DFT results

Compound & Space group & Case & measured & Theory & Result \\
\hline
CdAu$_2$Gd$_2$ & P4/mbm, No. 127 & - & - & r2SCAN & ΔE$_f$ -0.77 eV atom⁻¹ \\
PbSrF$_6$ & R$\bar{3}$, No. 148 & - & PbSrF6 (P42/mmc): volume = 15.20 Å³/atom (diffraction) & r²SCAN+rVV10 & mean atomic volume 16.8 Å³/atom \\
GeSi2O6 & Cm & - & - & r2SCAN & mean atomic volume 19.0 Å³/atom \\
PdBa$_2$O$_2$F$_2$ & I4/mmm, No. 139 & - & - & r2SCAN & site magnetic moment (max.) 0.09 μB; μ_0M_s 0.02 T \\
WAg$_4$O$_4$ & F$\bar{4}$3m, No. 216 & - & - & r2SCAN & ΔE$_f$ -1.00 eV atom⁻¹ \\
BaNiB$_2$O$_6$ & R$\bar{3}$, No. 148 & - & - & r²SCAN+U & mean atomic volume 11.6 Å³/atom \\
VLi$_3$O$_4$ & P6$_3$mc, No. 186 & - & - & r2SCAN & formation energy with respect to competing phases -149 meV atom⁻¹ \\
NiNaO$_2$ & P2$_1$/c, No. 14 & - & - & a test of r²SCAN+U's magnetic order (no splitting calculated) & average altermagnetic spin splitting (HSE06) 0.000 eV \\
E-phase NiTiSi & - & - & - & r2SCAN & ΔE$_f$ -0.87 eV atom⁻¹ \\
Pd5Au2Tl & P4/mmm & - & - & PBE & computed band gap E$_g$ 0.00 eV \\
Li$_4$K$_2$S$_3$ & I4/mmm, No. 139 & - & - & r²SCAN+rVV10 & calculated density 1.95 g/cm3; formation energy with respect to competing phases 11 meV atom⁻¹; cohesive energy per atom 3.40 eV atom⁻¹ \\
MoLiCs$_2$Cl$_6$ & R$\bar{3}$, No. 148 & double counting: following, kelvin: 600 & - & PBEsol+DMFT at 600 K & share of the density of states projected onto magnetic ions at the poorer edge of that gap 0.0 % \\